First-principles data

At the r²SCAN+rVV10 level, Cu2 Rb1 Se4 Ta1 [I-4m2, No. 119] shows a magnetic moment per atom of 0.0 μB per atom.
At the r2SCAN level, B3 C2 Ir1 Ti4 [P-3m1, No. 164] shows a crystallographic density D_x of 7.18 g cm⁻³, an energy above the lowest-energy combination of other phases of 70 meV/atom, a cohesive energy of 6.92 eV per atom and a total DOS at the Fermi energy of 0.25 per eV per atom.
According to HSE06, Br2 H12 Sr7 [P-6, No. 174] has a calculated minimum vertical gap between the valence and conduction bands of 4.94 eV and a calculated electronic band gap E_g with SOC included of 4.75 eV.
At the HSE06 level, wurtz-stannite Cu2MgSiS4 shows a magnetic moment per atom of 0.0 μB per atom.
At the a hydrogen-like model (on r²SCAN's band mass) level, substitutional Al on the Be site in Be1 O2 Zn1 [I-42d, No. 122] (remark: a hydrogen-like estimate) shows a min(E_T − E_V, E_C − E_T) for the deepest defect level in HSE06 of 0.07 eV and a HSE06 dopant donor ionization energy E_C − E_D of 0.07 eV.
According to r2SCAN, Ba3Sc2N4 [C2/c] has an E_form of -1.2 eV per atom.
At the PBEsol level, pyrite-type rhodium ditelluride (compare: structure) shows a volume V from the PBE functional revised for solids (PBEsol) of 22.14 Å3/atom and a PBEsol formation energy of -0.437 eV per atom. Experimentally, it has a volume of 22.27 Å³/atom (diffraction).
At the r2SCAN level, Ge4 In2 Ir4 Sr1 [I-42m, No. 121] shows a volume per atom of 19 Å3/atom.
According to r2SCAN, Sc4ZrN5 [I4/m] has a magnetic moment per atom of 0.0 μB per atom.
At the r2SCAN level, Al1 Li3 O3 [C2221, No. 20] shows a magnetic moment per atom of 0.0 μB per atom.
At the r2SCAN level, the (001) surface of HfTi4N5 [I4/m] shows a γ_surf of 1.5 J/m^2.
According to r2SCAN, ThPdSn [Pnma] has a crystallographic density D_x of 10.67 g cm⁻³, a cohesive energy of 5.29 eV per atom and a total DOS at the Fermi energy of 0.439 per eV per atom.
At the r2SCAN level, a (100)-oriented surface of Ni3 Si2 [Cmcm, No. 63] (remark: on (100), nearest to Ni) shows an energy barrier for H2O dissociation from the molecularly adsorbed state (r²SCAN) of 0.80 eV, a ΔE‡_diss from H2O(g) (r²SCAN) of 0.31 eV, a dissociative chemisorption energy of H2O with fragments on neighbouring sites at the r²SCAN level of -0.41 eV and a r2SCAN transition-state energy for H2O dissociation of 0.31 eV.
According to r²SCAN+rVV10, a (101)-oriented surface of S6 Si1 W2 [P2, No. 3] (remark: may be polar) has a γ_surf of 0.8 J/m^2.
According to r2SCAN, C2 N4 Rb1 Y1 [Pbcn, No. 60] has a magnetic moment per atom of 0.0 μB per atom.
At the HSE06 level, O12 Pb3 Ti1 Zr2 [Pc, No. 7] shows a calculated minimum vertical gap between the valence and conduction bands of 1.63 eV.
According to r2SCAN, Co2 Sn1 Te1 Ti2 [I-42d, No. 122] has a shear modulus μ of 80 GPa and a Young modulus of 204 GPa.
According to HSE06, Hg1 S4 Ta2 [Pmm2, No. 25] has a calculated band gap of 0.0 eV.
According to r2SCAN, Ge3 Na3 O14 Si2 Ta1 [P321, No. 150] has an E_form of -2.4 eV per atom.
According to r²SCAN+U, Ag1 O4 V1 [P-1, No. 2] has an E_form of -1.3 eV per atom.
According to r2SCAN, a neutral Cu vacancy in RhCu7Al6 [P3m1] has a change in net magnetic moment per vacancy of 0.00 μ_B.
At the r2SCAN level, Mn2Fe5AuN7 [R3m] shows an E_form of -0.1 eV per atom.
According to r²SCAN+U, Ir1 Mo2 O8 Sc1 [C2/m, No. 12] has a shear modulus μ of 98 GPa and a Young modulus of 259 GPa.
At the PET-MAD corrected by r²SCAN, by classical dynamics level, Ba2BiO2(PO4) [Cmc21] (element: O, temperature: 1200, vacancies: 0) (remark: an upper limit) shows a log10 tracer self-diffusion coefficient of oxygen at 1200 K with no defects introduced (DFT-corrected force-field MD, value or upper bound) of -7.33 cm²/s and a log₁₀ σ_O (ionic, 1200 K, perfect crystal, MD with DFT-corrected potential, value or upper limit) of -1.73 S/cm.